Calculated properties

PBE run on rocksalt potassium fluoride finished: cell volume per atom = 19.8 Å³ per atom [experiment: volume = 19.11 Å³/atom (diffraction)]
PBE+D3 run on monoclinic ZnMgSe2 (Cm, monoclinic) finished: harmonic average of the effective mass of holes over crystal directions = 0.389 m_e, ΔH_mix relative to ZnSe (P63mc) and MgSe (P63mc) = 9.083 meV/atom
PBEsol run on rhombohedral PtPbSeTe (R3m, rhombohedral) finished: softest optical mode frequency at q = 0 (negative if unstable) = 30.83 cm^-1
EAM (force field) run on orthorhombic Ag2Mo (Immm, orthorhombic) finished: softest optical mode frequency at q = 0 (negative if unstable) = 86.21 cm^-1
PBEsol run on Cu (copper), ε_biax = -1.5% in the (001) plane (remark: doubtful) finished: mean in-plane stress σ∥ (positive = tensile) = -3.082 GPa
PBEsol run on rock-salt NaBr (Fm-3m), at 4 GPa finished: harmonic average of the effective mass of holes over crystal directions = 0.827 m_e, polycrystalline shear modulus in the Voigt-Reuss-Hill approximation = 17.26 GPa, Young's modulus (Voigt–Reuss–Hill average) = 45.25 GPa, stiffness matrix element C11 = 88.32 GPa, stiffness matrix element C12 = 15.63 GPa [experiment: NaBr (Fm-3m) at ambient pressure: C12 = 10.13 GPa (single crystal, 298 K); NaBr (NaCl structure, Fm-3m) at ambient pressure: Young's modulus = 29.26 GPa (polycrystal, 298 K, Voigt-Reuss-Hill average of single-crystal constants, from single-crystal elastic constants); NaBr (rock salt, Fm-3m) at ambient pressure: shear modulus = 11.71 GPa (300 K, Hill average of single-crystal elastic constants, ultrasonic pulse); NaBr (rock-salt, Fm-3m) at ambient pressure: C11 = 38.7 GPa (single crystal, 293 K)]
PBEsol run on tetragonal AlSc3N4 (I4/mmm, tetragonal) (remark: doubtful: the gap is so narrow that the bands may be inverted) finished: harmonic average of the effective mass of holes over crystal directions = 0.310 m_e
PBE0@PBE run on normal spinel magnesium aluminium oxide finished: theoretical band gap = 7.79 eV